DFT results

Crystal & Space group & System & Method & Remark & Result & experiment \\
\hline
Ni3GeH & Pm-3m & - & r²SCAN+rVV10 & - & spin polarisation of the current, negative for the minority spin 19 %; root-mean-square Fermi velocity 3.20 10⁵ m/s; lowest plasma frequency of any direction 4.70 eV; resistivity times mean free path 8.1 10⁻¹⁶ Ω m²; resistivity times mean free path, along the best axis 8.1 10⁻¹⁶ Ω m²; resistivity times mean free path, along the worst axis 8.1 10⁻¹⁶ Ω m² & - \\
Cu$_4$MgNd & F$\bar{4}$3m, no. 216 & - & r2SCAN meta-GGA & - & width of the hyperbolic range of photon energy 0.00 eV; chroma C* 7; lightness L* 82; redness a* 2; yellowness b* 7; least plasma energy over polarisations 4.39 eV & - \\
GaBe$_2$CuTe$_4$ & I$\bar{4}$, no. 82 & - & r²SCAN+rVV10 & - & net moment 0.00 μB per atom & - \\
Al$_2$Y$_4$O & I4/mmm, no. 139 & element: O & r²SCAN, harmonic & - & lowest optical phonon at Γ (negative if imaginary) by r2SCAN 93 cm⁻¹; highest phonon at Γ without the LO shift by r2SCAN 443 cm⁻¹; lowest phonon among the waves that double the cell (negative if imaginary) by r2SCAN 38 cm⁻¹; most imaginary phonon (negative, or 0 if there is none) by r2SCAN 0 cm⁻¹; top of the phonon spectrum by r2SCAN 480 cm⁻¹; mean phonon frequency by r2SCAN 183 cm⁻¹ & - \\
Hf4InC3 & P63/mmc & - & r2SCAN meta-GGA & - & shear modulus 132 GPa; Young's modulus 316 GPa & - \\
SmZnAsO & P4/nmm & (102) surface & r2SCAN meta-GGA & 4f levels left out & ionization potential 3.88 eV & - \\
La$_4$GeTe$_3$ & Cmmm, no. 65 & - & r²SCAN, for the best-conducting or the mean polarisation & - & energy of the lowest plasmon for the best-conducting or the mean polarisation 1.15 eV & - \\
monoclinic perovskite ScBiO$_3$ & - & - & HSE06 hybrid DFT & - & theoretical band gap 3.89 eV & - \\
Hf3Al3C5 & P63/mmc & - & r2SCAN meta-GGA & - & net moment 0.00 μB per atom & - \\
SnRb$_2$As$_2$ & Ibam, no. 72 & - & HSE06 hybrid DFT & - & theoretical least direct gap 1.87 eV & - \\
cristobalite-type BAsO4 & I-4 & - & G0W0 from r²SCAN & - & theoretical excess of the least direct gap over the band gap by G0W0, before the exciton 0.45 eV & - \\
molybdenite (MoS$_2$) & P6$_3$/mmc, no. 194 & - & r²SCAN+rVV10 & - & theoretical band gap 1.01 eV & - \\
Ga$_{11}$S$_{16}$ & P$\bar{4}$m2, no. 115 & - & r2SCAN meta-GGA & - & least plasma energy over polarisations 2.19 eV; ratio of the second-greatest to the greatest of the three principal plasma energies 1; share of sunlight that a flat surface absorbs 76 %; transmittance of daylight through a film 10 nm thick 84 %; plasmonic quality −ε1/ε2 at 633 nm 0.00; reflectance at 633 nm 20 % & - \\
Ga$_2$La & P6/mmm, no. 191 & - & r2SCAN meta-GGA & - & volume 23.9 Å³ per atom & volume = 23.72 Å³/atom (293 K, diffraction) \\
NiVTe2 & P-3m1 & (10-11) surface & r2SCAN meta-GGA & - & surface energy 0.41 J/m² & - \\
V$_5$Ge$_2$B & I4/mcm, no. 140 & - & r2SCAN meta-GGA & - & width of the hyperbolic range of photon energy 0.00 eV; chroma C* 5; lightness L* 78; redness a* 1; yellowness b* 4; least plasma energy over polarisations 2.60 eV & - \\
CdPd$_2$Sr$_2$ & Immm, no. 71 & - & GGA-PBEsol & - & phonon-limited resistivity at 300 K along the best direction 8.05 μΩ cm; ratio of the highest to the lowest resistivity by direction 1.76; phonon-limited resistivity at 77 K by Ziman's formula 2.20 μΩ cm; rise of the phonon-limited resistivity with temperature at 300 K 0.344 % per K; Drude lifetime of the electrons at 300 K 21.5 fs; plasma energy in PBEsol 4.62 eV & - \\
Pt$_2$Ho$_5$Te$_2$ & Cmcm, no. 63 & - & HSE06 hybrid DFT & - & energy of formation -1.31 eV per atom & - \\
anti-CdI2-type Ti$_2$O & P$\bar{3}$m1, no. 164 & - & Meep, on r²SCAN+D4 & - & wire-grid extinction ratio at 248 nm 22.7 dB; wire-grid transmittance at 248 nm 49 % & - \\
WCaSr$_2$O$_6$ & Pmmn, no. 59 & - & r2SCAN meta-GGA & - & energy of formation -2.99 eV per atom & - \\
CdMg$_2$SeS$_2$ & Cmc2$_1$, no. 36 & - & r²SCAN's bands fitted to HSE06's (with spin-orbit coupling) & - & band gap of the bands used, in HSE06 with spin-orbit coupling 3.36 eV & - \\
RuLaCa$_2$O$_6$ & Pc, no. 7 & - & r2SCAN meta-GGA & - & largest atomic moment 1.60 μB; magnetisation 0.00 T; lead of parallel spins over the best other order -15 meV per magnetic atom & - \\
CdAl4O7 & C2/c & (100) surface & r2SCAN meta-GGA & - & surface energy 1.35 J/m² & - \\
γ-MoC & P$\bar{6}$m2, no. 187 & (11$\bar{2}$0) face & r2SCAN meta-GGA & - & work function 4.22 eV & MoC (phase not stated): work function = 3.8 eV \\
AlCa$_2$Ge & Amm2, no. 38 & - & G0W0 from r²SCAN & - & lifetime of electrons at 2 eV by G0W0 4.8 fs; inelastic mean free path of electrons at 2 eV by G0W0 2.0 nm; inelastic mean free path of electrons at 5 eV by G0W0 0.5 nm; lifetime of holes at 2 eV by G0W0 3.0 fs; inelastic mean free path of holes at 2 eV by G0W0 1.5 nm & - \\
orthorhombic Mo$_3$Lu$_2$O$_{12}$ & - & - & HSE06 hybrid DFT & - & net moment 0.00 μB per atom & - \\
PtN2 & Pa-3 & - & r2SCAN meta-GGA & - & net moment 0.00 μB per atom & - \\
Rb$_5$AsS$_4$Br$_2$ & Amm2, no. 38 & (1 1 0) face & r²SCAN+rVV10 & - & surface energy 0.29 J/m² & - \\
double perovskite WMgSr$_2$O$_6$ & I4/m, no. 87 & - & DD-RSH-CAM with spin-orbit coupling & - & theoretical band gap 5.83 eV & optical gap = 3.6 eV (at room temperature, from the onset of optical absorption) \\
rock-salt HfC & - & - & r2SCAN meta-GGA & - & bulk modulus 246 GPa & bulk modulus = 241 GPa (298 K) \\
Cu2ZnSnTe3Se & P1 & - & r2SCAN meta-GGA & - & net moment 0.00 μB per atom & - \\
ScGa(BO3)2 & R-3 & temperature: 300 & Boltzmann equation in PET-MAD, on a structure that the potential relaxed and DFT didn't & - & mean lattice thermal conductivity at 300 K by the Boltzmann equation in a learned potential 13.25 W/(m K); lattice thermal conductivity in its best direction at 300 K by the Boltzmann equation in a learned potential 13.63 W/(m K); lattice thermal conductivity in its worst direction at 300 K by the Boltzmann equation in a learned potential 12.50 W/(m K); ratio of the best direction's lattice thermal conductivity to the worst's at 300 K by the Boltzmann equation in a learned potential 1.09; mean lattice thermal conductivity with one isotope of each element at 300 K by the Boltzmann equation in a learned potential 13.43 W/(m K); mean width of the phonons, as a share of their frequency, at 300 K by the Boltzmann equation in a learned potential 1.20 % & - \\